Computed values

When tetragonal GeS2 [I-42d] (-1.5% biaxial strain in the (110) plane) is calculated with PET-OMAD-S (machine-learned potential), the mean atomic volume is 23 Å3/atom. Measurements on unstrained GeS2 (I-42d) find a volume of 22.88 Å³/atom (diffraction). We ran SevenNet-l3i5 (machine-learned potential) on ordered Mg0.25Zn0.75O [Pm-3m] and found that its mean atomic volume is 10 Å3/atom. When Li4AsH [I41/a] is calculated with HSE06@PBE, the computed energy band gap is 1.6 eV. We ran GLLB-SC on ScCu2InO4 [C2/m] (-3% biaxial strain in the (001) plane, other dimensions held) and found that its electron band mass is 0.52 m_0. When WIn2B2 [Imm2] (+2.25% shear strain between [100] and [010]) is calculated with PBEsol, the average DOS within approximately ±0.2 eV of the Fermi level is 0.327 states/eV per atom, the ΔE vs. the undeformed cell is 1.348 meV per atom and the shearing stress (τ) is 1.226 GPa. We ran rev-vdW-DF2 on PbGeO2 [Cm] (at 1 GPa) and found that its longest Ge bond length in the first coordination shell is 1.978 Å and its ΔV/V0 is -3.714 %. We ran PBE on Ni3PtSeTe3 [P3m1] (remark: doubtful: it includes the strain energy of another functional's geometry) and found that its ΔEf is -0.2 eV atom⁻¹. We ran PBEsol on GaLuO3 [R3c] and found that its elastic constant C33 is 177.4 GPa, its elastic constant C44 is 65.08 GPa, its νH is 0.307, its longitudinal acoustic velocity (polycrystalline average) is 5.335 km s⁻¹, its speed of sound (shear waves, polycrystal) is 2.816 km s⁻¹ and its θD from the mean sound velocity is 418.9 K. When ordered In0.25Ga0.25Al0.5N [P-42m] (-1.6% uniaxial strain along [001]) is calculated with PET-OMat-S (machine-learned potential), the mean atomic volume is 12 Å3/atom. When In2Ge2O5 [P-3m1] is calculated with r2SCAN, the electron band mass is 0.20 m_0. We ran r2SCAN on HfPtSi [Pnma] (+1% biaxial strain in the (001) plane) and found that its mean atomic volume is 16 Å3/atom. As measured, unstrained HfPtSi (Pnma) has a volume of 15.91 Å³/atom (diffraction). We ran LDA on face-centered cubic Pd and found that its mean atomic volume is 14 Å3/atom. In experiments on it, the volume is 14.75 Å³/atom (diffraction). When Hf2TiMoSi4 [Pmmm] (at 4 GPa) is calculated with PBE, the mean atomic volume is 16 Å3/atom. We ran MACE-MPA-0 (machine-learned potential) on NbTi3O8 [Pmm2] (+3% biaxial strain in the (100) plane) and found that its mean atomic volume is 19 Å3/atom. When ordered Hf0.25Ti0.75O2 [P2/m] (-1.5% biaxial strain in the (100) plane, other dimensions held) is calculated with LDA, the average nearest-neighbor distance ⟨dNN⟩ is 1.933 Å, the smallest first-neighbour distance of oxygen is 1.923 Å and the longest O bond length in the first coordination shell is 2.045 Å. When CaB6 [Pm-3m] (-1.5% uniaxial strain along [001]) is calculated with LDA, the ΔE vs. the undeformed cell is 3.221 meV per atom and the uniaxial stress (+ tensile, − compressive) is -7.126 GPa. When BaPd2PSb [P4mm] (on the lattice of BaPd2PAs) is calculated with PBEsol, the computed energy band gap is 0.0 eV. We ran PBE on Na2Si2O5 [Ccc2] and found that its electron band mass is 0.51 m_0. When a two-dimensional structure of TaS2 (+1% biaxial strain in its plane) is calculated with PBE, the min. optical phonon freq. at Γ (imag. as negative) is 213.6 1/cm. When Ba2CeWS6 [P4/mmm] is calculated with WC (remark: doubtful: it includes the strain energy of another functional's geometry), the ΔEf is -1.4 eV atom⁻¹. When HfVMo2N4 [Pmm2] is calculated with PBEsol, the average DOS within approximately ±0.2 eV of the Fermi level is 0.318 states/eV per atom. We ran rSCAN on FeCoNi2B4 [Pmm2] and found that its average DOS within approximately ±0.2 eV of the Fermi level is 0.336 states/eV per atom, its spin polarization near the Fermi level is 5.20 % and its maximum spin magnetic moment on a single atom is 1.712 Bohr magnetons. We ran PBEsol on SmLaRh2Cu2 [Imm2] and found that its ρ is 9.974 g/cm³, its average nearest-neighbor distance ⟨dNN⟩ is 2.693 Å, its unit cell dimension a is 4.922 Å, its lattice constant b is 5.556 Å, its lattice constant c is 7.576 Å and its average nearest-neighbor distance at the 6-coordinate Cu site is 2.588 Å. When tetragonal perovskite PbTiO3 (+1.5% biaxial strain in the (100) plane, other dimensions held) is calculated with PBEsol, the computed min. direct gap is 2.309 eV. We ran MACE-MPA-0 (machine-learned potential) on Ca2AlTaO6 [P4/mmm] and found that its min. optical phonon freq. at Γ (imag. as negative) is 14.11 1/cm. We ran rev-vdW-DF2 on WHfS2Se2 [P3m1] and found that its mean atomic volume is 21 Å3/atom. We ran PBEsol on wurtzite InN [P63mc] and found that its mean atomic volume is 15 Å3/atom. In the lab, it shows a volume of 15.39 Å³/atom (diffraction). We ran PBEsol on hexagonal Rb3Sb [P63/mmc] (-1.5% uniaxial strain along [1-100]) and found that its mean atomic volume is 47 Å3/atom. We ran PBE on Ru2CoNiPt4 [R-3m] and found that its average DOS within approximately ±0.2 eV of the Fermi level is 1.416 states/eV per atom, its spin polarization near the Fermi level is -21.35 % and its maximum spin magnetic moment on a single atom is 1.781 Bohr magnetons. We ran r2SCAN+rVV10 on Sc2Bi2AsCl [P3m1] and found that its computed energy band gap is 0.0 eV. We ran PET-OMAD-S (machine-learned potential) on AlGaO3 [R3c] (remark: without LO-TO splitting) and found that its highest Γ-point phonon frequency is 691 1/cm. We ran r2SCAN on antifluorite K2Te and found that its unit cell dimension a is 8.186 Å, its ρ is 2.492 g/cm³, its average nearest-neighbor distance ⟨dNN⟩ is 3.545 Å, its smallest first-neighbour distance of tellurium is 3.545 Å and its longest Te bond length in the first coordination shell is 3.545 Å. When it is measured, a = 8.168 Å (antifluorite) and the density is 2.51 g/cm³ (fluorite, X-ray).